Calculated properties

- sidorenkite (MnNa3CPO7): PBEsol volume 12.0 Å^3/atom; vs measured: volume = 12.01 Å³/atom (300 K, diffraction)
- rocksalt cadmium monosulfide (Fm-3m), rock-salt (B1) input geometry: LDA (VWN) (remark: doubtful: it includes the strain energy of another functional's geometry) energy relative to zinc blende 70.93 meV per atom
- 2H-stannic sulfide (P-3m1), strained +1.5% in shear between [11-20] and [1-100]: PBE+D3(BJ) calculated bandgap 1.17 eV; vs measured: unstrained SnS2 (CdI2 type, berndtite, P-3m1): band gap = 2.2 eV
- orthorhombic TiZrHf2O8 (Pmm2), at a pressure of 4.5 GPa: SCAN calculated minimum direct band gap 3.308 eV